Simulation summary

r2SCAN, for the best-conducting or the mean polarisation gives MgCu2-type HfMo2 (remark: above a zero of ε1 at 0.73 eV that is too damped to count) a lowest plasmon energy for the electric field along the most conductive direction or averaged over directions of 10.34 eV.
When CrTe2 (P-3m1) is measured, the saturation moment per atom is 0.7 μB (magnetisation). r2SCAN+rVV10 gives 1T-chromium ditelluride (remark: the magnetic order is undecided) a magnetic moment per atom of 0.9 μB per atom.
Boltzmann equation in the hybrid HSE06 predicts that chalcopyrite MgSnP2 has an off-diagonal fraction κ_OD/κ_L at 300 K from phonon Boltzmann transport at the HSE06 level of 0.63 %, a HSE06 anisotropy ratio (max/min) of the lattice thermal conductivity at 300 K of 1.17, a κ_L along the lowest-κ_L direction (HSE06, 300 K) of 19.2 W/(m K), a HSE06 average phonon linewidth-to-frequency ratio at 300 K of 0.7 % and an average κ_L at 300 K (HSE06, BTE) of 20.28 W/(m K).
Boltzmann equation in r2SCAN+rVV10 predicts that rhombohedral Pb2SeS [R-3m] has a coherence fraction κ_C/(κ_P + κ_C) at 300 K from r2SCAN BTE calculations of 17.60 %, an anisotropy factor κ_lat(max)/κ_lat(min) at T = 300 K from the BTE with the r2SCAN meta-GGA of 1.05, a lattice thermal conductivity along the least conductive direction at 300 K (BTE, r2SCAN) of 1.35 W/(m K), a mean ratio of phonon line width to phonon frequency at 300 K (DFT-BTE, r2SCAN) of 7.59 % and an average κ_L at 300 K (BTE, r2SCAN) of 1.37 W/(m K).